Simulation summary

Zn5Ag (P4/mmm)
functional: HSE06
volume: 15.4 Å³/atom

V (Fd-3m)
functional: PET-MAD-S 1.6 (machine-learned potential)
volume: 13.8 Å³/atom
experimental value: V (Im-3m): volume = 13.78 Å³/atom (diffraction)

Be3ZnSe4 (P-43m)
functional: r2SCAN+D4
volume: 18.4 Å³/atom

ordered InAs₀.₈Sb₀.₂ (I-4m2), uniaxial [001] strain of +2.4%
functional: PBEsol
volume: 29.6 Å³/atom

Sc2Te (I4/mmm), +3% biaxial strain in the (001) plane
functional: r2SCAN
volume: 23.5 Å³/atom

CaIrP (P-6m2)
functional: r2SCAN
volume: 19.7 Å³/atom

strontium disulfide (I4/mcm), at 4.5 GPa
functional: PET-MAD-S 1.6 (machine-learned potential)
volume: 22.4 Å³/atom

Zr₄V₃CrGe₄ (C2/m), at 15 GPa
functional: optPBE-vdW
volume: 15.6 Å³/atom

InGaSe2Te (Cm)
functional: PET-OMat-S+D3(BJ) (machine-learned potential)
volume: 27.3 Å³/atom

Pb4S2SeTe (P4mm), +3% uniaxial strain along [100]
functional: r2SCAN+SOC
volume: 30.2 Å³/atom

YPdIn (P-62m)
functional: LDA
volume: 20.4 Å³/atom

ordered In₀.₅Al₀.₅GaO₃ (Cm)
functional: rMS-RPBEl
volume: 11.4 Å³/atom

In3AlN4 (R3m)
functional: HSE06
volume: 14.2 Å³/atom

Mg2Al2S3Te2 (P-3m1)
functional: HSE06+D3
volume: 23.9 Å³/atom

CdMn4Se4Te (Cm)
functional: MACE-MPA-0 (machine-learned potential)
remark: not the ground state
volume: 28.5 Å³/atom

manganese aluminum (Cmcm)
functional: PET-OMat-S (machine-learned potential)
volume: 13.7 Å³/atom

silicon carbide (P3m1), -1.5% (11-20) biaxial strain
functional: HSEsol
volume: 9.9 Å³/atom
experimental value: unstrained SiC (R3m): volume = 10.36 Å³/atom (diffraction)

Sc4SeS3Cl4 (Fmm2)
functional: rVV10
volume: 23.6 Å³/atom

Cs2Ge2BrCl5 (Cm)
functional: r2SCAN
volume: 31.8 Å³/atom

Hf₂TaCN₂ (I4mm)
functional: vdW-DF3-opt1
volume: 11.4 Å³/atom

Be2Zn2TeSe3 (Pm)
functional: r2SCAN
volume: 21.2 Å³/atom

HfGe (Cmcm)
functional: MS-B86bl
volume: 17.9 Å³/atom

YGeNO₂ (Imma)
functional: MACE-MPA-0 (machine-learned potential)
volume: 11.1 Å³/atom

TiTaCN (P31m)
functional: LAK
volume: 11.7 Å³/atom

BiY₃Se₆ (Pm)
functional: r2SCAN+D3(BJ)
volume: 28.5 Å³/atom

aluminum antimonate (Cmmm)
functional: PET-MAD-S 1.6+D3(BJ) (machine-learned potential)
volume: 10.2 Å³/atom

AlB2-type hafnium diboride (P6/mmm)
functional: PBEsol
volume: 9.7 Å³/atom
experimental value: volume = 9.90 Å³/atom (diffraction)

Ti₂Pt₂PbSi (P-4m2)
functional: r2SCAN
volume: 18.8 Å³/atom

Al3BAs4 (Amm2)
functional: PBEsol
volume: 20.4 Å³/atom

Ca3MgCu2 (P4/mmm)
functional: BEEF-vdW
volume: 26.1 Å³/atom

ordered Mg₀.₂₅Cd₀.₇₅O (P-43m)
functional: r2SCAN
volume: 15.2 Å³/atom

carbon disulfide (R-3c), at 2 GPa
functional: HSE06+D3(BJ)
volume: 21.7 Å³/atom